- C₂Cl₄N₃P [Cmcm, #63], under an applied pressure of 4 GPa: HSE06+D3(BJ) volume 16.2 Å³/atom
- zinc-blende InSb: PET-OMat-S (machine-learned potential) volume 36.5 Å³/atom; vs measured: volume 33.98 Å³/atom (diffraction)
- IrCo₄Ni₂ [R3m, #160], -3% isotropic strain within the (0001) plane: DFT-r2SCAN volume 11.0 Å³/atom
- Na₂MnF₆ [P-31m, #162], spin polarisation off: DFT-PBEsol volume 12.4 Å³/atom
- Tl2Ag2SeS [P4mm]: DFT-PBEsol volume 23.4 Å³/atom
- SnGe₂Si₃N₈ [Cc, #9]: DFT-r2SCAN volume 12.0 Å³/atom
- Sb7GaP2As6 [Pmm2]: PET-MAD-S 1.6 (machine-learned potential) (remark: doubtful: it relaxed to a cell whose proportions differ from the given one's by over 8%) volume 30.5 Å³/atom
- Cu₈In₃Sn [R3m, #160]: optPBE-vdW volume 15.8 Å³/atom
- Co₆LiZnGa₄ [I4/mmm, #139], -0.5% isotropic strain within the (100) plane: SevenNet-l3i5 (machine-learned potential) volume 11.7 Å³/atom
- Zn₂SnSiP₄ [I-4, #82]: r2SCAN+rVV10 volume 20.5 Å³/atom
- Nb2WReTe8 [Pmm2]: r2SCAN+rVV10 volume 26.3 Å³/atom
- CuMo₈ [I4/mmm, #139]: MS0 volume 15.2 Å³/atom
- C₈H₁₂O₄ [P-1, #2]: rVV10 volume 7.9 Å³/atom; vs measured: volume 8.83 Å³/atom (296 K, diffraction)
- B5P2AsSb2 [Imm2]: r2SCAN+D3(BJ) volume 14.3 Å³/atom
- Ni₂HgGa [P4₂/mmc, #131]: DFT-r2SCAN volume 13.7 Å³/atom
- C12H10Cl2CdN2O4 [P-1]: rVV10 volume 11.0 Å³/atom
- CrB-type NbB [Cmcm], +2% biaxial strain in the (010) plane: DFT-PBEsol volume 11.6 Å³/atom; vs measured: unstrained NbB (Cmcm): volume 11.39 Å³/atom (diffraction)
- MgGeN₂ [R-3m, #166]: DFT (LDA) volume 9.2 Å³/atom
- RuCoSi4 [R-3m], at 10 GPa: DFT-r2SCAN volume 13.0 Å³/atom
- TaSn3SSe7 [P3m1], +1% biaxial strain in the (0001) plane: rVV10 volume 25.9 Å³/atom
- FeCo₉Pt₂ [P3m1, #156], +1% isotropic strain within the (11-20) plane: MACE-MPA-0 (machine-learned potential) volume 12.3 Å³/atom
- PuPd₂Si₂ [I4/mmm, #139]: MACE-MPA-0 (machine-learned potential) volume 17.4 Å³/atom
- Ir2Cu3Al3 [P3m1]: PET-OMAD-S (machine-learned potential) volume 14.1 Å³/atom
- C6H4S4 [P21/c], at 4.5 GPa: rVV10 volume 11.5 Å³/atom; vs measured: C6H4S4 (P21/c) at ambient pressure: volume 13.96 Å³/atom (150 K, diffraction)